Calculated properties

Crystal	Symmetry	Case	Theory	Remark	Result	lab value
YHfN2	R-3m	(11-20) surface, 6.5 Å film	r²SCAN	-	DOS near E_F (about ±0.2 eV) 0.523 states/eV per atom	-
NiAgCu4	P-3m1	(10-10) surface, 6.7 Å film	HSE06	-	net spin moment 0.13 μ_B/atom	-
In7AlAs8	I-4m2	neutral As-on-In antisite (site 3 of 3), 32-atom cell, from the pure elements	PBEsol	-	E_form 1.56 eV	-
Nb₃Mo	P4/mmm	Va_Mo×, 32-site supercell	HSE12	-	DOS near E_F (about ±0.4 eV) 0.879 states/eV per atom	-
TaMn₄Al₃	P4/mmm	-	r²SCAN	-	DOS near E_F (about ±0.2 eV) 0.499 states/eV per atom; spin polarization near the Fermi level -32.77 %; maximum local spin moment 3.465 Bohr magnetons	-
Ti₅Pt₃	Cmmm	Va_Ti× (site 1 of 3), 32-atom supercell, Pt-rich conditions	r2SCAN+SOC	doubtful: it includes the strain energy of another functional's geometry	E_form 1.05 eV	-
Sn₅GeSe₆	C2/m	Sn_Se× (site 1 of 2), 36-atom simulation cell, with respect to the elemental phases	r²SCAN	doubtful: the cell's symmetry or starting geometry may have kept it from a lower structure	E_form 1.63 eV	-
Cd3Zn2S2Te3	Imm2	(100) surface, 4.3 Å film	LDA	-	electron affinity 4.05 eV	-
Sc3InAl2N6	P2/m	neutral Al vacancy, 24-atom cell	B3LYP	doubtful: the cell, or its vacuum, may be too small for this result	calculated widest DOS gap near the Fermi level E_F 1.274 eV; M_tot per cell 1 Bohr magnetons; maximum local spin moment 0.291 Bohr magnetons	-
HfNiP	Pnma	-	TM	-	calculated band-gap energy 0.00 eV	-
Li2VGeO5	P4/nmm	Mg substituting for Li, 12.5% Mg	HSE06	-	calculated E_gap (HOMO-LUMO) 0.048 eV; M_tot per cell 5 Bohr magnetons; maximum local spin moment 1.156 Bohr magnetons	-
Rb₂LiTiCl₆	P3̄m1	Va_Rb×, 30-site supercell	r2SCAN+D3(BJ)	-	M_tot per cell 2 Bohr magnetons; maximum local spin moment 0.594 Bohr magnetons	-
Na₄InBr₅	I4/m	-	r2SCAN+rVV10	-	enthalpy of formation -1.70 eV per atom	-
CuZnCr4S8	I-4m2	neutral S vacancy (next to 3 Cr and 1 Cu), 28-atom cell	PBEsol+DMFT	-	largest long-lived d-shell local moment in the paramagnetic state 3.197 Bohr magnetons; largest instantaneous d-shell moment m_inst 3.424 Bohr magnetons	-
CuBO₂	I4̄2d	-	r²SCAN	-	volume per atom 8.0 Å³ per atom	-
Nb₂CuZn₃	P6₃/mmc	-	vdW-DF-cx	-	DOS near E_F (about ±0.4 eV) 0.861 states/eV per atom	-
Ca₃ZnMnO₆	R3̄c	-	HSE06	not the ground state	calculated widest DOS gap near the Fermi level E_F 4.296 eV; calculated E_gap (HOMO-LUMO) 4.296 eV; maximum local spin moment 2.728 Bohr magnetons	ordered moment = 2.43 μB (for Mn, neutron powder diffraction)
Cd₅Sn₃Se₈	R3̄m	-	PBEsol	-	DOS near E_F (about ±0.4 eV) 0.155 states/eV per atom	-
BaIrP	P2₁3	Xeᵢ×, 48-atom simulation cell, with respect to the elemental phases	r2SCAN+SOC	doubtful: it includes the strain energy of another functional's geometry	E_form 7.85 eV	-
ordered Mg₀.₅Cd₀.₅Sn₂O₃	Cm	Va_O× (next to 1 Cd, 1 Mg and 2 Sn), 36-site supercell	LDA	-	calculated widest DOS gap near the Fermi level E_F 0.999 eV; calculated E_gap (HOMO-LUMO) 0.999 eV	-
Ti₃Ir₂NiAl₃	P6̄2m	Si_Al, site fraction 1/9	PBEsol	-	DOS near E_F (about ±0.4 eV) 0.458 states/eV per atom	-
(110)-oriented La₄Ag₃Cu surface	P4/mmm	film thickness 5.2 Å	r²SCAN	-	DOS near E_F (about ±0.2 eV) 1.389 states/eV per atom	-
Ge₃P₄	P4̄3m	Si_Ge, site fraction 1/24	HSE06	-	calculated widest DOS gap near the Fermi level E_F 0.739 eV; calculated E_gap (HOMO-LUMO) 0.739 eV	-
TlTaF6	Fm-3m	-	HISS	-	calculated direct band gap 7.106 eV	-
La₆Sn₂NO	Fm3̄m	As_N, site fraction 1/4	r2SCAN+SOC	doubtful	substitution energy 2.30 eV	-
Hf₆Sn₂Ge	P6̄2m	-	r²SCAN	-	unit-cell edge length a 7.579 Å; cell parameter along the c axis 3.806 Å; mass density 12.11 g/cc; mean nearest-neighbour (NN) spacing 2.829 Å; average nearest-neighbor distance around Hf (CN = 11) 3.113 Å	-
(001)-oriented Ti₃MoRh surface	Cmcm	film thickness 8.8 Å	HSE06	-	work function 4.46 eV	-
M-type GdTaO4	C2/c	Eu substituting for Gd, 1 in 4	PBEsol	-	M_tot per cell 27 Bohr magnetons; maximum local spin moment 6.805 Bohr magnetons	-
Nb2CSe2	-	sheet	SG4	doubtful	work function 4.96 eV	-
HfRuNiSi2	I-4m2	(100) surface, 5.7 Å film	r²SCAN	-	calculated band-gap energy 0.00 eV	-
CaIn₂SnO₆	R3	Caᵢ×, 30-site supercell	GW (G₀W₀@HSE06)	doubtful	calculated widest DOS gap near the Fermi level E_F 1.694 eV	-
InBr3	C2/m	sheet, 3 layers	HSE06+D3	-	mean nearest-neighbour (NN) spacing 2.689 Å; thickness excluding van der Waals radii 16.23 Å; average interlayer distance d 6.563 Å	-